{"formula": "Nowotny–Juza LiCdP", "xc": "r²SCANh", "lattice parameter a [Å]": 6.084, "experiment": "a = 6.087 Å (MgAgAs type)"}
{"formula": "cubic gallium monophosphide", "xc": "PBEsol, harmonic, on the crystal relaxed again in that", "highest phonon frequency as q → 0 including the nonanalytic term [cm^-1]": 389, "TO phonon wavenumber at the Brillouin zone centre [cm^-1]": 357, "experiment": "zone-centre LO phonon = 50.2 meV (Raman scattering), zone-centre TO phonon = 367.3 cm⁻¹ (sphalerite, 298 K, Raman scattering)"}
{"formula": "C15 YFe2", "xc": "r²SCAN+rVV10", "ΔEf [eV atom⁻¹]": 0.04}
{"formula": "hcp cobalt metal", "xc": "r²SCAN+D4", "cell volume per atom [Å³/atom]": 10.5, "experiment": "volume = 11.08 Å³/atom (diffraction)"}
{"formula": "rock salt rubidium bromide", "sg": "#225", "xc": "HSE06+D3", "electronic dielectric constant": 2.46, "experiment": "electronic permittivity = 2.33"}
{"formula": "Gd-211 (Gd-211)", "xc": "revPBE", "remark": "in its own antiferromagnetic order", "total magnetic moment per atom [μB per atom]": 0.00}
{"formula": "rutile-type ruthenia", "xc": "MS2", "ΔEf [eV atom⁻¹]": -1.16, "experiment": "formation enthalpy = -72.8 kcal/mol (298 K)"}
{"formula": "Ag2VI3O11", "sg": "#61", "xc": "PBE+D3", "calculated direct gap Eg^dir [eV]": 0.94}
{"formula": "Na2Ti3O7", "sg": "P21/m", "xc": "r²SCAN0", "highest phonon frequency as q → 0 including the nonanalytic term [cm^-1]": 1005}
{"formula": "Ba2BiInSe5", "sg": "#36", "xc": "HSE06", "ΔEf [eV atom⁻¹]": -1.37}
{"formula": "xenotime-type scandium(III) phosphate", "xc": "HSE06+D3", "remark": "the highest of several in any direction", "ωLO(q → 0) [cm^-1]": 1240}
{"formula": "dipotassium dimolybdate", "sg": "#2", "xc": "HSEsol", "ΔEf [eV atom⁻¹]": -2.10}